DFT results

According to DFT-PBEsol, Zn2SSe [P3m1] has a volume per atom of 20.8 Å³/atom. According to DFT-PBE, HfTi3O8 [C222] has a ρ of 5.059 g/cm³, an average nearest-neighbour interatomic distance of 1.954 angstrom, a unit-cell parameter a of 5.441 angstrom, a unit-cell edge length b of 9.970 angstrom, a cell parameter along the c axis of 5.447 angstrom and a ⟨d⟩ from the Hf site to its 6 NNs of 2.068 angstrom. According to DFT (LDA), Mn [Fm-3m] has a bulk modulus B0 of 332 GPa. As measured, Mn (I-43m) has a bulk modulus of 123.56 GPa (298 K). According to DFT-PBE, InAlNSb [R3m] (-1.5% uniaxial strain along [1-100]) has a volume per atom of 22.2 Å³/atom. At the DFT-PBE level, Ni9Al3C [P4/mmm] (at 9 GPa) shows a volume change of -4.325 %. At the PBE+U level, Fe4SiO8 [P-1] shows a volume per atom of 11.3 Å³/atom. According to DFT-PBE, Si [P63/mmc] has a density of electronic states g(E) within roughly 0.2 eV on either side of the Fermi level of 0.403 states/eV per atom. At the DFT-PBEsol level, half-Heusler HoPtBi shows a unit-cell parameter a of 6.656 angstrom, a ρ of 12.82 g/cm³ and an average nearest-neighbour interatomic distance of 2.882 angstrom. Experiment gives it a = 6.632 Å (powder X-ray diffraction). At the DFT-PBE level, LiNiO6Cl [P312] (biaxially strained by +1% in the (11-20) plane) shows a me* of 2.72 mₑ. According to DFT-PBEsol, MgGeO3 [C2/m] (biaxially strained by +1.5% in the (001) plane) has a unit-cell parameter a of 11.21 angstrom, a unit-cell edge length b of 2.993 angstrom, a cell parameter along the c axis of 6.386 angstrom, a ρ of 4.671 g/cm³, an average nearest-neighbour interatomic distance of 1.870 angstrom and a shortest center-to-vertex distance in the Ge coordination polyhedron of 1.744 angstrom. Experimentally, unstrained MgGeO3 (ilmenite, R-3) has a density of 4.97 g/cm³. According to PBE+D3(BJ), CdCl2 [R-3m] (at the lattice parameters of CdBr2) (remark: without LO-TO splitting) has a highest Γ-point phonon frequency of 201 1/cm. According to rigid-ion Morse (force field), MgZnO2 [P3m1] (+1% biaxial strain in the (0001) plane) has a volume per atom of 11.9 Å³/atom. At the PBE+U level, Na2MgMn3O8 [R-3m] shows a unit-cell parameter a of 6.002 angstrom and a cell parameter along the c axis of 15.34 angstrom. At the rSCAN level, hcp Sc shows a density of electronic states g(E) within roughly 0.2 eV on either side of the Fermi level of 1.896 states/eV per atom. According to PBE0@PBE, an isolated sheet of LuNaAsCl has a calculated band-gap energy of 2.04 eV. According to rSCAN, ScHf2TaO8 [I-4] (+3% (001) biaxial strain, out-of-plane dimension fixed) has a calculated lowest direct bandgap of 4.221 eV. According to optB88-vdW, NaGe2N3 [Cmc2_1] (-2.25% axial strain along [010] at fixed cross-section) has a calculated lowest direct bandgap of 2.700 eV. According to r²SCAN+rVV10, Cr2ZrCN2 [I4mm] (-3.6% (001) biaxial strain, out-of-plane dimension fixed) has a density of electronic states g(E) within roughly 0.2 eV on either side of the Fermi level of 0.435 states/eV per atom, a degree of spin polarisation around EF of 61.36 % and a largest single-site spin moment (m_max) of 2.741 μ_B. At the PBE+U level, In4Cr3FeO8 [R-3m] shows a magnetic moment per atom of 0.25 μ_B/atom. According to PBEsol+D3, KO3Br [R3m] (biaxially strained by -3% in the (0001) plane) (remark: doubtful: it relaxed to a cell whose proportions differ from the given one's by over 8%) has a volume per atom of 15.3 Å³/atom. In experiments on unstrained KO3Br (R3m), the volume is 16.95 Å³/atom (diffraction). At the SCAN level, AgSbSeTe [P3m1] (biaxially strained by +2% in the (0001) plane) (remark: doubtful: the gap is so narrow that the bands may be crossed or inverted) shows a calculated lowest direct bandgap of 0.404 eV. According to DFT-PBE, MnRhSi [Pnma] has a magnetic moment per atom of 1.14 μ_B/atom. At the CHGNet 0.3.0 (machine-learned potential) level, Au2O3 [Fdd2] (+2.4% uniaxial strain along [001]) shows a volume per atom of 14.4 Å³/atom. Measurements on unstrained Au2O3 (Fdd2) find a volume of 12.95 Å³/atom (diffraction). At the DFT-r2SCAN level, BaSrHf2O6 [P4/mmm] (-1% uniaxial strain along [001]) shows a mean transverse normal strain of 0.194 %. At the AM05 level, TiMoCN [R3m] (on the lattice of TiZrCN) shows a density of electronic states g(E) within roughly 0.2 eV on either side of the Fermi level of 0.461 states/eV per atom and a mean carrier speed at the Fermi energy of 4.338 10⁵ m/s. According to GW (G0W0 from PBE), Mo2SeTe3 [P3m1] (+1% uniaxial strain along [0001]) has a calculated lowest direct bandgap of 1.045 eV. At the PW91 level, Rb4Au6S5 [P31m] shows a calculated lowest direct bandgap of 2.519 eV. At the DFT-PBE level, V3NiP2 [Pm] shows a volume per atom of 12.2 Å³/atom. According to DFT-PBE, Sr2TiNbSe6 [P4/mmm] has a unit-cell parameter a of 5.083 angstrom, a cell parameter along the c axis of 10.10 angstrom, a ρ of 5.029 g/cm³ and an average nearest-neighbour interatomic distance of 2.713 angstrom. According to SevenNet-l3i5+D3(BJ) (machine-learned potential), MgCd3S2Se2 [Cm] (biaxially strained by -2% in the (001) plane) has an energy relative to the unstrained structure of 3.302 meV per atom and an average in-plane stress (tensile positive) of -1.003 GPa. According to SevenNet-l3i5 (machine-learned potential), zeta-MnZn13 has a heat of formation of -0.03 eV atom⁻¹. At the DFT-PBEsol level, PtNiGe2 [Pmc2_1] (+2.4% axial strain along [010] at fixed cross-section) shows an average nearest-neighbour interatomic distance of 2.409 angstrom, a shortest center-to-vertex distance in the Ge coordination polyhedron of 2.394 angstrom and a maximum distance from Ge to its first-shell neighbors of 2.933 angstrom.